When VPt8 (#139) is calculated with MEAM (force field), the shear modulus (VRH average) is 82.24 GPa, the polycrystalline Young's modulus (Hill) is 225.0 GPa, the C11 is 406.9 GPa, the C12 is 219.5 GPa, the C13 is 237.7 GPa and the C33 is 358.1 GPa.
We ran SevenNet-0 (machine-learned potential) on ZrNi8 (#139) and found that its shear modulus (VRH average) is 61.59 GPa, its polycrystalline Young's modulus (Hill) is 165.4 GPa, its C11 is 262.6 GPa, its C12 is 102.8 GPa, its C13 is 149.5 GPa and its C33 is 258.3 GPa.
When Pt2Co5Cu (#65) is calculated with EAM (force field), the shear modulus (VRH average) is 54.80 GPa, the polycrystalline Young's modulus (Hill) is 149.9 GPa, the maximum zone-centre vibrational frequency of the computational cell is 279.4 1/cm, the excess enthalpy over a mechanical mixture of I4/mmm PtCu3 and I4/mmm PtCo3 is -0.505 meV atom⁻¹, the Poisson's ratio (Hill) is 0.368 and the polycrystalline P-wave velocity is 4.474 km s⁻¹.
When Pt5PdCu6 (P2/m) is calculated with EAM (force field), the shear modulus (VRH average) is 51.54 GPa, the polycrystalline Young's modulus (Hill) is 141.7 GPa, the Poisson's ratio (Hill) is 0.374, the polycrystalline P-wave velocity is 4.033 km s⁻¹, the transverse sound velocity vt of the polycrystalline aggregate is 1.808 km s⁻¹ and the elastic-constant Debye temperature TD is 259.3 K.
When chalcopyrite copper indium diselenide (#122) is calculated with LDA, the shear modulus (VRH average) is 24.36 GPa, the polycrystalline Young's modulus (Hill) is 65.33 GPa, the C11 is 87.68 GPa, the C12 is 58.50 GPa, the C13 is 58.75 GPa and the C33 is 87.96 GPa. When it is measured, the shear modulus is 21.81 GPa (polycrystal, 295 K, from pulse-echo speeds of sound) and the Young's modulus is 68.8 GPa (chalcopyrite, ultrasound).
We ran MACE-MPA-0 (machine-learned potential) on Mg2SnZnO4 (#6) and found that its shear modulus (VRH average) is 20.82 GPa, its polycrystalline Young's modulus (Hill) is 57.04 GPa and its Poisson's ratio (Hill) is 0.370.
We ran PET-OMat-S (machine-learned potential) on Y2Sc2Ag3Hg5 (#1) and found that its shear modulus (VRH average) is 16.85 GPa, its polycrystalline Young's modulus (Hill) is 46.67 GPa, its maximum zone-centre vibrational frequency of the computational cell is 175.2 1/cm, its Poisson's ratio (Hill) is 0.385, its polycrystalline P-wave velocity is 3.007 km s⁻¹ and its transverse sound velocity vt of the polycrystalline aggregate is 1.302 km s⁻¹.
We ran PET-OMat-S (machine-learned potential) on CrIrGa2 (#225) and found that its shear modulus (VRH average) is 45.01 GPa, its polycrystalline Young's modulus (Hill) is 122.3 GPa, its C11 is 174.5 GPa, its C12 is 129.5 GPa, its C44 is 71.39 GPa and its Poisson's ratio (Hill) is 0.359.
We ran PET-MAD-S 1.6 (machine-learned potential) on La2PtCuGe4 (#38) and found that its shear modulus (VRH average) is 35.45 GPa, its polycrystalline Young's modulus (Hill) is 92.64 GPa, its Poisson's ratio (Hill) is 0.306, its polycrystalline P-wave velocity is 3.905 km s⁻¹, its transverse sound velocity vt of the polycrystalline aggregate is 2.063 km s⁻¹ and its elastic-constant Debye temperature TD is 250.4 K.
When Sr4NiO6 (#167) is calculated with MACE-MPA-0 (machine-learned potential), the shear modulus (VRH average) is 36.96 GPa, the polycrystalline Young's modulus (Hill) is 96.07 GPa, the C11 is 129.6 GPa, the C12 is 59.52 GPa, the C13 is 44.88 GPa and the C33 is 162.9 GPa.
We ran SevenNet-l3i5 (machine-learned potential) on AgPt3AlGa (#26) and found that its shear modulus (VRH average) is 33.25 GPa, its polycrystalline Young's modulus (Hill) is 93.55 GPa, its maximum zone-centre vibrational frequency of the computational cell is 390.2 1/cm, its Poisson's ratio (Hill) is 0.407, its polycrystalline P-wave velocity is 3.887 km s⁻¹ and its transverse sound velocity vt of the polycrystalline aggregate is 1.541 km s⁻¹.
When Ca2PdPtIn12 (#139) is calculated with PET-OMat-S (machine-learned potential), the shear modulus (VRH average) is 15.28 GPa, the polycrystalline Young's modulus (Hill) is 41.07 GPa, the maximum zone-centre vibrational frequency of the computational cell is 179.4 1/cm, the excess enthalpy over a mechanical mixture of P4/mmm CaPdIn6 and P4/mmm CaPtIn6 is 1.449 meV atom⁻¹, the Poisson's ratio (Hill) is 0.344 and the polycrystalline P-wave velocity is 3.041 km s⁻¹.
We ran PET-OMat-S (machine-learned potential) on ordered CsMg0.5Cd0.5Sb (#115) and found that its shear modulus (VRH average) is 11.10 GPa, its polycrystalline Young's modulus (Hill) is 27.18 GPa, its C11 is 41.83 GPa, its C12 is 6.75 GPa, its C13 is 9.52 GPa and its C33 is 19.77 GPa.
We ran PBEsol on LiMgInO3 (#44) and found that its shear modulus (VRH average) is 82.59 GPa, its polycrystalline Young's modulus (Hill) is 205.3 GPa, its Poisson's ratio (Hill) is 0.243, its polycrystalline P-wave velocity is 6.816 km s⁻¹ and its transverse sound velocity vt of the polycrystalline aggregate is 3.970 km s⁻¹.
We ran Stillinger-Weber (force field) on Cd3Hg2S2Te3 (R3m) and found that its shear modulus (VRH average) is 20.86 GPa, its polycrystalline Young's modulus (Hill) is 54.74 GPa, its C11 is 77.15 GPa, its C12 is 34.41 GPa, its C13 is 32.27 GPa and its C33 is 84.59 GPa.
We ran PET-OMat-S (machine-learned potential) on ordered Ca2Au3InAl3.5Ga0.5 (#121) and found that its shear modulus (VRH average) is 21.85 GPa, its polycrystalline Young's modulus (Hill) is 59.43 GPa, its maximum zone-centre vibrational frequency of the computational cell is 315.4 1/cm, its excess enthalpy over a mechanical mixture of P-4m2 Ca2Au3InGa4 and P-4m2 Ca2Au3InAl4 is 8.500 meV atom⁻¹, its Poisson's ratio (Hill) is 0.360 and its polycrystalline P-wave velocity is 3.737 km s⁻¹.
When TiSi3C4 (#156) is calculated with MACE-MPA-0 (machine-learned potential), the shear modulus (VRH average) is 95.33 GPa, the polycrystalline Young's modulus (Hill) is 247.0 GPa, the C11 is 382.9 GPa, the C12 is 136.6 GPa, the C13 is 94.06 GPa and the C33 is 397.7 GPa.
We ran PBEsol on RbSc2F7 (#65) and found that its shear modulus (VRH average) is 40.79 GPa, its polycrystalline Young's modulus (Hill) is 104.9 GPa, its Poisson's ratio (Hill) is 0.286, its polycrystalline P-wave velocity is 6.147 km s⁻¹, its transverse sound velocity vt of the polycrystalline aggregate is 3.367 km s⁻¹ and its elastic-constant Debye temperature TD is 461.2 K.
When Sr6SiSn2 (#189) is calculated with PET-MAD-S 1.6 (machine-learned potential), the shear modulus (VRH average) is 16.89 GPa, the polycrystalline Young's modulus (Hill) is 42.62 GPa, the C11 is 47.47 GPa, the C12 is 20.45 GPa, the C13 is 21.21 GPa and the C33 is 47.30 GPa.
We ran PET-OMat-S (machine-learned potential) on GaAlTe3 (#9) and found that its shear modulus (VRH average) is 15.63 GPa, its polycrystalline Young's modulus (Hill) is 38.00 GPa, its Poisson's ratio (Hill) is 0.216, its polycrystalline P-wave velocity is 2.994 km s⁻¹, its transverse sound velocity vt of the polycrystalline aggregate is 1.803 km s⁻¹ and its elastic-constant Debye temperature TD is 184.8 K.
We ran PET-OMAD-S (machine-learned potential) on Pd8AuSn2 (C2/m) and found that its shear modulus (VRH average) is 44.05 GPa, its polycrystalline Young's modulus (Hill) is 121.2 GPa, its Poisson's ratio (Hill) is 0.376, its polycrystalline P-wave velocity is 4.238 km s⁻¹, its transverse sound velocity vt of the polycrystalline aggregate is 1.889 km s⁻¹ and its elastic-constant Debye temperature TD is 253.3 K.
When PbSn2SSe2 (#69) is calculated with MACE-MPA-0 (machine-learned potential), the shear modulus (VRH average) is 19.76 GPa, the polycrystalline Young's modulus (Hill) is 52.11 GPa, the C11 is 75.06 GPa, the C12 is 50.75 GPa, the C13 is 17.44 GPa and the C33 is 109.2 GPa.
When ordered CdS0.4Te0.6 (#44) is calculated with PET-OMat-S+D3(BJ) (machine-learned potential), the shear modulus (VRH average) is 13.68 GPa, the polycrystalline Young's modulus (Hill) is 37.28 GPa, the Poisson's ratio (Hill) is 0.363, the polycrystalline P-wave velocity is 3.399 km s⁻¹, the transverse sound velocity vt of the polycrystalline aggregate is 1.577 km s⁻¹ and the elastic-constant Debye temperature TD is 169.3 K.
We ran PET-MAD-S 1.6 (machine-learned potential) on AuCuSnBi (#156) and found that its shear modulus (VRH average) is 25.79 GPa, its polycrystalline Young's modulus (Hill) is 70.02 GPa, its C11 is 116.0 GPa, its C12 is 68.32 GPa, its C13 is 59.50 GPa and its C33 is 130.8 GPa.